According to revTPSS, Sc₂Se₃ [Pnma, No. 62] ((100)-plane biaxial strain: +2%) has a hole mass (harmonic mean over directions) of 0.479 m_e.
According to PBE+U, K₂Co₂Nb₄O₁₃ [C2/m, No. 12] has a lattice constant a of 16.29 Å, a lattice constant b of 3.916 Å, a lattice constant c of 9.641 Å and a β of the conventional cell of 99.20 °.
As measured, AlN (P63mc) has a volume of 10.43 Å³/atom (diffraction). At the r2SCAN level, AlN [F4̄3m, No. 216] shows a volume of 10.4 Å³/atom.
At the rev-vdW-DF2 level, SbBN₂ [P3m1, No. 156] shows a lattice constant a of 2.872 Å, a lattice constant c of 21.89 Å, a density of 5.116 g/cm³ and a mean distance to the nearest neighbour of 1.819 Å.
At the optB88-vdW level, TiSiC₂ [P3m1, No. 156] (remark: doubtful: it includes the strain energy of another functional's geometry) shows a formation energy of -0.23 eV/atom.
According to PBEsol, CrNbSe₄ [Cmmm, No. 65] (in the unit cell of CrNbS₄) has a mean distance to the nearest neighbour of 2.318 Å and a mean distance from the Se site to its 3 nearest neighbours of 2.372 Å.
At the LDA level, InSbSe2Te [R3m] shows a volume of 26.8 Å³/atom.
At the GW (G0W0 from PBE) level, YScAl2N4 [Pmm2] shows a calculated smallest direct gap of 1.985 eV.
According to LDA, ZnN₂H₄Te [P2₁, No. 4] has an electron effective mass of 0.41 m_e.
At the RPBE level, MgZn2Se3 [Imm2] (+1.5% uniaxial strain along [001]) shows an electron effective mass of 0.13 m_e.
As measured, FePt3 (phase not stated) at ambient pressure has an ordered moment of 3.3 μB (for Fe). According to RPBE, FePt₃ [P4/mmm, No. 123] (under an applied pressure of 6 GPa) has a density of states within about 0.4 eV of the Fermi level of 0.859 states/eV per atom and a largest spin moment on one atom of 3.332 μB.
At the PET-MAD-S 1.6 (machine-learned potential) level, HgZn₄S₃Se₂ [Cm, No. 8] ((0001)-plane biaxial strain: +1%) shows an energy relative to the unstrained cell of 1.619 meV/atom and a mean in-plane stress, positive in tension of 1.166 GPa.